We ran PBE on the (110) surface of orthorhombic Fe2CoAg [Pmmm, orthorhombic] (4.3 Å film) and found that its total magnetic moment per atom is 1.91 μB per atom.
When the (0001) surface of α-quartz silica (12.7 Å film) is calculated with rigid-ion Morse (force field), the surface energy γ is 2.58 J/m^2. Measurements on SiO2 (quartz, P3121) find a mean surface energy of 0.78 J/m² (powder).
We ran r2SCAN on the (100) surface of orthorhombic ordered InP0.6Sb0.4 [Imm2, orthorhombic] (4.3 Å film) and found that its calculated Eg is 1.80 eV.
We ran LDA on the (11-20) surface of rhombohedral TlPb [R-3m, rhombohedral] (10.3 Å film) and found that its WF is 4.03 eV.
We ran HSEsol on a Co dopant on an Al site in rhombohedral scandium aluminate [R3c, rhombohedral] (25% Co) (remark: doubtful) and found that its calculated maximum bandgap in the neighbourhood of the Fermi energy is 4.386 eV.
We ran AM05 on orthorhombic ordered MgZnSn0.5Si0.5O4 [Imm2, orthorhombic] and found that its formation energy is -2.15 eV per atom.
We ran rev-vdW-DF2 on rock-salt HfN [Fm-3m] and found that its near-Fermi-level density of states (DOS, window half-width ≈ 0.4 eV) is 0.290 states/eV per atom.
We ran r2SCAN on the (100) surface of monoclinic RuNiSi4 [C2/m, monoclinic] (18.8 Å film) (remark: doubtful: it includes the strain energy of another functional's geometry) and found that its surface energy γ is 1.32 J/m^2.
We ran LDA on a Sn dopant on a Ga site in Mo2GaC MAX phase [P6_3/mmc, hexagonal] (under +1.2% of biaxial strain in the (0001) plane (on the ordered crystal's own axes), 25% Sn) and found that its near-Fermi-level density of states (DOS, window half-width ≈ 0.4 eV) is 0.587 states/eV per atom.
When a freestanding sheet of hexagonal boron nitride [P-6m2, hexagonal] (2 layers) is calculated with r²SCAN+rVV10, the calculated Eg is 5.04 eV. In experiments on BN (P-6m2), the optical gap is 5.83 eV (film, 1 layer, UV-vis absorption).
When a Cd dopant on a Sn site in hexagonal AgCu2Sn [P-6m2, hexagonal] (1 in 8) is calculated with LDA, the near-Fermi-level density of states (DOS, window half-width ≈ 0.4 eV) is 0.386 states/eV per atom.
When tetragonal ordered In0.25Ga0.75Te [I422, tetragonal] is calculated with LDA, the highest Γ-point phonon frequency of the simulation cell is 224.1 1/cm.
We ran PBE on monoclinic ordered Ge0.75Si0.25 [C2/m, monoclinic] (under +1% of biaxial strain in the (11-20) plane) and found that its calculated HOMO-LUMO energy gap ΔEHL is 0.000 eV.
When tetragonal ordered Cs0.5Li0.5Br0.5Cl0.5 [P4/nmm, tetragonal] is calculated with revPBE+D3(BJ), the average electron effective mass is 0.40 m_0.
We ran r2SCAN on a sheet of PbSb2Te4 and found that its hole effective mass mh* harmonically averaged over directions is 0.279 m_0.
When a Cl dopant on a Se site in trigonal NbSSe [P-3m1, trigonal] (1 in 8) is calculated with PET-OMat-S (machine-learned potential) (remark: doubtful: it includes the strain energy of another functional's geometry), the energy of substitution is -1.12 eV.
When a Ta dopant on a Mo site in hexagonal molybdenum diselenide [P6_3/mmc, hexagonal] (under -2% of biaxial strain in the (0001) plane, 1 in 8) is calculated with PBE+D3(BJ), the unit cell dimension a is 3.213 Å, the c is 12.79 Å, the avg. dopant–NN distance (6 neighbors) is 2.545 Å and the atomic volume change ΔΩ/Ω0 is -0.254 %.
We ran r²SCAN+D3(BJ) on the (0001) surface of hcp lanthanum [P6_3/mmc, hexagonal] (12.1 Å film) and found that its WF is 3.26 eV. As measured, La (α, hexagonal, P63/mmc) has a work function of 3.5 eV.
When the (100) surface of tetragonal Cr2Tl [I4/mmm, tetragonal] (4.5 Å film) is calculated with vdW-DF-cx (remark: doubtful), the WF is 4.08 eV.
When neutral interstitial In in rhombohedral InGaO3 [R-3, rhombohedral] (40-atom cell, from the pure elements) is calculated with PBE, the E_form is 5.61 eV.
When a Ru dopant on a Fe site in cubic LaFe4P12 [Im-3, cubic] (25% Ru) is calculated with SCAN, the near-Fermi-level density of states (DOS, window half-width ≈ 0.4 eV) is 0.244 states/eV per atom.
When the (11-20) surface of trigonal ordered In0.5Ga0.5As0.5Sb0.5 [P3m1, trigonal] (8.6 Å film) is calculated with AM05, the ionisation energy is 4.71 eV.
When neutral Mo on the Al site (next to 9 Al and 3 Nb) in rhombohedral NbMoAl10 [R-3, rhombohedral] (48-atom cell) is calculated with PBE, the mean radial displacement of the defect's first coordination shell (positive outward) is -0.019 Å and the largest host-atom relaxation distance is 0.060 Å.
When the (100) surface of GeZrO4 [Cmmm] (13.1 Å film) is calculated with HSE06@PBE, the calculated Eg is 2.81 eV.
We ran PBE+D3(BJ) on a freestanding sheet of 1T-hafnium disulfide (4 layers) and found that its cleavage energy Ecl is 0.42 J/m^2.
When the (11-20) surface of layered lithium cobalt oxide [R-3m, rhombohedral] (8.4 Å film) is calculated with SevenNet-l3i5 (machine-learned potential), the surface energy γ is 1.26 J/m^2.
We ran PBE on the (100) surface of HfGeO4 [Cmmm] (6.6 Å film) and found that its ionisation energy is 7.99 eV.
When the (11-20) surface of TiVC2 [R-3m] (9.0 Å film) is calculated with PBE, the near-Fermi-level density of states (DOS, window half-width ≈ 0.2 eV) is 0.470 states/eV per atom.
When Ga substituting for C in C [Ia-3] (1 in 32) is calculated with PBE (remark: doubtful: it includes the strain energy of another functional's geometry), the energy of substitution is 6.47 eV.
We ran LDA on CsCl-type MgAu and found that its near-Fermi-level density of states (DOS, window half-width ≈ 0.2 eV) is 0.272 states/eV per atom and its avg. Fermi velocity vF is 13.06 10⁵ m/s.
We ran PBE on the (001) surface of cubic tin disulfide [Fd-3m, cubic] (10.6 Å film) and found that its surface energy γ is 0.30 J/m^2.
When a freestanding sheet of 2H-cadmium iodide (1 layer) is calculated with PBEsol+D3(BJ), the cleavage energy Ecl is 0.40 J/m^2.